DFT results

omeiite (OsAs₂) (Pnnm) was studied in DFT-PBEsol, where its mean atomic volume equals 16.9 Å3/atom. As measured, it has a volume of 16.66 Å³/atom (298 K, diffraction). Within DFT-PBE, rutile HfO2 (P42/mnm) is found to have a mean atomic volume of 12.7 Å3/atom. In the lab, HfO2 (P21/c) shows a volume of 11.53 Å³/atom (diffraction). Within MACE-MPA-0 (machine-learned potential), hexagonal MoSn₂ (P6₂22) is found to have a bulk modulus K of 96 GPa. Within HSE06@PBE, monoclinic Ge₃Si₃N₈ (C2) (-1% equibiaxial strain in (100)) is found to have a theoretical minimum direct band gap of 4.644 eV. trigonal TaV₂Si₃C₆ (P3m1) was studied in PET-MAD-S 1.6 (machine-learned potential) (remark: without LO-TO splitting), where its highest optical phonon frequency at Γ equals 860 cm⁻¹. tetragonal Sn₂HfRuO₆ (P4/mmm) (with the lattice vectors of Sn₂HfZrO₆) was studied in DFT-PBEsol, where its magnetic moment per atom equals 0.15 μB per atom. Within DFT-PBEsol, cristobalite-type germania (P4₁2₁2) ((001) biaxial strain, ε∥ = +2.4%, ε⊥ = 0) (remark: without LO-TO splitting) is found to have a highest optical phonon frequency at Γ of 914 cm⁻¹. Measurements on unstrained GeO2 (rutile-type, P42/mnm) find a highest zone-centre phonon of 873 cm⁻¹ (300 K, micro-Raman spectroscopy). hexagonal MgAg₆P₄ (P6̄m2) was studied in MACE-MPA-0 (machine-learned potential), where its polycrystalline shear modulus in the Voigt-Reuss-Hill approximation equals 5.75 GPa, its Hill-averaged Young's modulus equals 16.84 GPa, its elastic constant C11 equals 86.85 GPa, its elastic constant C12 equals 82.31 GPa, its elastic constant C13 equals 67.83 GPa and its elastic constant C33 equals 97.84 GPa. orthorhombic KAlZr₂O₆ (Amm2) was studied in DFT-r2SCAN, where its mass per unit volume equals 3.181 g/cm^3, its mean nearest-neighbour (NN) spacing equals 1.962 angstrom, its a equals 7.306 angstrom, its b lattice parameter equals 5.698 angstrom, its length of lattice vector c equals 8.641 angstrom and its average of the 5 shortest interatomic distances from the Al site equals 1.859 angstrom. Cu3TeS3Cl (R3m) (-2.4% biaxial strain in the (10-10) plane, other dimensions held) was studied in DFT-PBE (remark: doubtful), where its mean electronic dielectric constant ε∞ equals 10.26 and its orientationally averaged refractive index in the long-wavelength limit equals 3.203. cubic BaSrZr₂O₆ (Fm3̄m) ((001) biaxial strain, ε∥ = -2.4%, ε⊥ = 0) was studied in DFT (LDA), where its mean nearest-neighbour (NN) spacing equals 2.190 angstrom, its shortest Ba nearest-neighbour distance equals 2.848 angstrom and its first-shell Ba bond distance (max.) equals 2.883 angstrom. monoclinic HfTiCr₂N₄ (P2/m) (with the lattice vectors of HfTiV₂N₄) was studied in SCAN (remark: doubtful), where its magnetic moment per atom equals 0.50 μB per atom. Within vdW-DF-cx, LuPtIn2 (P4/mmm) is found to have a theoretical energy gap of 0.00 eV. Within DFT-r2SCAN, La8Fe4O17 (C2) is found to have a magnetic moment per atom of 0.05 μB per atom. cinnabar (HgS) (P3221) (-1% biaxial strain in the (0001) plane) was studied in DFT-HSE06, where its theoretical minimum direct band gap equals 1.958 eV. When unstrained HgS (P3121) is measured, the band gap is 2.1 eV (red form). Within DFT-PBE, tetragonal HfZrGeSiO₈ (I4̄) (+1.6% equibiaxial strain in (001)) is found to have a theoretical minimum direct band gap of 3.946 eV. Within DFT-PBEsol, cubic cesium bromide (CsBr) (Pm3̄m) (with the lattice vectors of CsCl) is found to have a bulk modulus K of 29 GPa. Experimentally, unstrained CsBr (cubic, Pm-3m) has a bulk modulus of 15.6 GPa (single crystal, 298 K, from single-crystal elastic constants). rhombohedral NiMn₂SnO₆ (R3) was studied in BLYP (remark: not the ground state), where its magnetic moment per atom equals 0.94 μB per atom. orthorhombic Pt₂GeSi (Pmc2₁) (+2.4% axial strain along [001] at fixed cross-section) was studied in DFT-PBEsol, where its mean nearest-neighbour (NN) spacing equals 2.444 angstrom, its shortest Ge nearest-neighbour distance equals 2.508 angstrom and its first-shell Ge bond distance (max.) equals 2.994 angstrom. Within DFT (LDA), orthorhombic SnSiO₄ (Cmmm) ((100) biaxial strain, ε∥ = +1.6%, ε⊥ = 0) is found to have an energy difference ΔE with respect to the unstrained lattice of 9.261 meV/atom and an average in-plane stress (tensile positive) of 9.228 GPa. Ga2PBr (P4/mmm) was studied in DFT-PBE, where its electronic DOS in a window of about ±0.2 eV centered on the Fermi energy equals 0.326 states/eV per atom and its avg. Fermi velocity vF equals 7.689 10⁵ m/s. hexagonal Gd₈CoGa₃ (P6₃mc) was studied in PBE+U, where its maximum site-projected spin moment equals 7.020 μB. Within DFT-PBE, a two-dimensional crystal of MoSTe (-2% uniaxial strain along the shortest lattice vector) is found to have a mean nearest-neighbour (NN) spacing of 2.525 angstrom, a height difference Δz between the highest and lowest atoms of 3.403 angstrom, a shortest Mo nearest-neighbour distance of 2.426 angstrom, a first-shell Mo bond distance (max.) of 2.737 angstrom and a lateral strain ε_lat (in-plane) of 0.446 %. Within PET-MAD-S 1.6 (machine-learned potential), monoclinic In₂ScAlN₄ (Cm) is found to have a polycrystalline shear modulus in the Voigt-Reuss-Hill approximation of 63.19 GPa, a Hill-averaged Young's modulus of 166.7 GPa, a polycrystalline Poisson's ratio ν (Hill average) of 0.319, a longitudinal sound velocity vl (polycrystalline) of 6.666 km s⁻¹, a S-wave velocity of the polycrystalline material of 3.439 km s⁻¹ and a ΘD (elastic) of 476.9 K. tetragonal CuHgCl₄ (P4̄m2) was studied in DFT-r2SCAN, where its maximum site-projected spin moment equals 0.566 μB. hexagonal NbMoPt₆ (P6̄m2) was studied in DFT-r2SCAN, where its a equals 5.547 angstrom, its length of lattice vector c equals 4.648 angstrom, its mass per unit volume equals 18.22 g/cm^3, its mean nearest-neighbour (NN) spacing equals 2.732 angstrom, its shortest Pt nearest-neighbour distance equals 2.697 angstrom and its first-shell Pt bond distance (max.) equals 2.850 angstrom. tetragonal Nb₂AuCuSi₄ (P4̄m2) (with the lattice vectors of Zr₂AuCuSi₄) was studied in DFT-PBEsol, where its mean nearest-neighbour (NN) spacing equals 2.633 angstrom and its average of the 12 shortest interatomic distances from the Nb site equals 2.886 angstrom. Within DFT-PBEsol, a two-dimensional crystal of Pb₂NBr is found to have a theoretical energy gap of 0.97 eV. LaN3O6 (R3m) (-3.6% biaxial strain in the (0001) plane, other dimensions held) was studied in B3LYP, where its theoretical minimum direct band gap equals 4.525 eV. Within PW91, tetragonal Ba₂HfPbO₆ (P4/mmm) (+4.5% axial strain in the [100] direction) is found to have a theoretical energy gap of 0.19 eV. Within PBE+D3(BJ), trigonal Sn₄S₃Se₅ (P3m1) is found to have a mass per unit volume of 5.803 g/cm^3, a mean nearest-neighbour (NN) spacing of 2.744 angstrom, an a of 3.748 angstrom, a length of lattice vector c of 22.72 angstrom and an average of the 6 shortest interatomic distances from the Sn site of 2.753 angstrom. Within EAM (force field), orthorhombic CoCu (Cmme) is found to have a softest optical mode frequency at q = 0 (negative if unstable) of -63.20 cm⁻¹.